Cs2FeCl4 (space group Imma) / r2SCAN+U+rVV10 / density ρ: 3.54 g/cm³
NaBaBO3 (space group C2/m) / r²SCAN / atomic volume: 13.5 Å³ per atom [experiment: volume 13.52 Å³/atom (296 K, diffraction)]